First-principles data

When CaBiO2I [Cmcm] is calculated with PBE, the magnetic moment is 0.00 μ_B/atom. We ran r2SCAN on Zr2Ir3Sn [R-3m] and found that its magnetic moment is 0.00 μ_B/atom. When the thallium silver fluoride TlAgF6 [P-1] is calculated with r2SCAN, the atomic volume is 15.2 A^3/atom. When TmMgAg2Al2 intermetallic [C222_1] is calculated with r2SCAN (remark: 4f moments left out), the magnetic moment is 0.00 μ_B/atom. We ran PBE on the tantalum molybdenum sulfide Ta2MoS6 [P6_3/mcm] and found that its E_form is -0.99 eV atom⁻¹. In experiments on Cu2ZnGeSe4 (I-4), the band gap is 1.38 eV (powder, diffuse reflectance). We ran HSEsol on Cu2ZnGeSe4 [I-4] and found that its theoretical energy band gap is 1.17 eV. In experiments on TaFe2 (P63/mmc), the band gap is 0 eV (metallic, no gap). We ran r2SCAN on TaFe2 intermetallic [Fd-3m] and found that its theoretical energy band gap is 0.00 eV. When H2OI3Cl [P2_1] is calculated with PBE+D3, the E_form is -0.47 eV atom⁻¹. When Ca2LaSbO6 [P2_1/c] is calculated with r2SCAN, the E_form is -2.85 eV atom⁻¹. We ran r2SCAN on Hf4CoBi2 intermetallic [I4/mcm] and found that its atomic volume is 22.4 A^3/atom. Experimentally, Cr2O3 (R-3c) has a Néel temperature of 310 K (approximate, transition poorly defined). We ran r2SCAN fit to orders, Monte Carlo on Cr2O3 (chromic oxide) [R-3c] (transition: Néel) and found that its antiferromagnetic ordering temperature T_N by total-energy mapping is 267 K. We ran HSE06 on the radium actinium niobium oxide Ra2AcNbO6 [R-3] and found that its magnetic moment is 0.00 μ_B/atom.